Calculated properties

[DFT-PBEsol] CsCu2I3 [Cmcm], +0.75% biaxial strain in the (010) plane: V/N = 34.6 Å3/atom [measured: unstrained CsCu2I3 (Cmcm): volume = 34.94 Å³/atom (diffraction)]
[DFT (r2SCAN)] YAl₄N₅ [C2/m, #12]: avg. NN distance at the Al site (6 neighbors) = 2.109 angstrom